Calculated properties

| compound | space group | case | functional | remark | calculated band-gap energy [eV] | measured |
|---|---|---|---|---|---|---|
| BeAg2SiTe3S | P1 | - | HSE | - | 2.08 | - |
| barium boride BaB6 | Pm-3m | - | r²SCAN | doubtful: the gap is so narrow that the bands may be crossed or inverted | 0.02 | - |
| RbCuWO4 | I-4 | -3% biaxial strain in the (001) plane | HSE | - | 3.20 | - |
| SrBi2O4 | C2/m | at 3 GPa | HSE03 | - | 3.28 | - |
| cesium potassium rhodium fluoride CsKRhF6 | P3m1 | under +3% shear between [0001] and [1-100] | HSE | - | 2.25 | - |
| titanium tin nitride Ti2SnN | P6_3/mmc | biaxially strained by +1% in the (0001) plane | GGA-PBEsol | - | 0.00 | - |
| Lu2AsTe | P-3m1 | - | HISS+SOC | - | 0.00 | - |
| Pt2PdTeSe5 | Cm | - | HSE | - | 0.00 | - |
| Hf2ZrTi3Sn3 intermetallic | Amm2 | - | r²SCAN | - | 0.00 | - |
| body-centered cubic Ge | Im-3m | - | GGA-PBEsol | - | 0.00 | - |
| ordered Ba2.5Sr0.5LaIn4 | I4/mmm | biaxially strained by +2% in the (100) plane | HSE | - | 0.00 | - |
| Pt2NbSSe5 | P3m1 | under 1 GPa pressure | DFT-LDA | - | 0.00 | - |
| TiSn2Te2Se4 | C2/m | biaxially strained by -1% in the (001) plane | PBEsol+DMFT | - | 0.00 | - |
| SrLi6Zn4 | P-6m2 | - | DFT-LDA | - | 0.00 | - |
| C8H9NSe | P-1 | biaxially strained by -0.75% in the (001) plane | rVV10 | - | 1.89 | - |
| vanadium molybdenum carbide V3MoC4 | P4/mmm | - | HSE | - | 0.00 | - |
| MgZrSe2 | P63/mmc | - | GW (G0W0 from r2SCAN) | - | 0.73 | - |
| CrCo3 intermetallic | Pmmn | in the CrRu3 lattice | DFT-LDA | doubtful | 0.00 | - |
| zirconium tantalum platinum germanide ZrTa3Pt2Ge4 | P1 | P1 ordering, 50% unlike pairs | r²SCAN | - | 0.00 | - |
| C4Cl6Ge2O4Ru | P2_1/c | under 2 GPa pressure | HSE06+D3 | - | 4.35 | - |
| SiHBr3 | P6_3 | - | HSE06+D3 | - | 6.15 | - |
| Rb2Si2Se5 | C2/c | (001)-plane biaxial strain: -3.6%, cell clamped out of plane | HSE | - | 3.58 | - |
| ordered PbZnSe0.5Te1.5 | P-4m2 | under 3 GPa pressure | DFT-LDA | - | 0.00 | - |
| C3H3BrO2 | Cmc21 | - | r2SCAN+rVV10 | - | 3.31 | - |
| WAu7 intermetallic | I4/mmm | - | HSE | - | 0.00 | - |
| scandium sodium vanadium oxide ScNaV2O7 | C2 | in the ScAgV2O7 lattice | DD-r2SCANH | - | 5.73 | - |
| Fe5Al intermetallic | C2/m | NM calculation | r²SCAN | - | 0.00 | - |
| RbKCsP | P63mc | - | sX-LDA | doubtful: the gap is so narrow that the bands may be crossed or inverted | 0.04 | - |
| lithium gallium oxide LiGaO2 | P6_3/mmc | - | PBEsol+SOC | - | 2.79 | LiGaO2 (Pna21): band gap 5.6 eV (powder, optical band gap) |
| Fe-langasite Fe3Sr3Si2SbO14 | - | parallel spin alignment | r2SCANh | - | 3.14 | - |
| TaSn2S3Te2Se | Cm | - | rev-vdW-DF2 | - | 0.00 | - |
| AlBN2 | Pmma | - | DFT-LDA | - | 2.38 | - |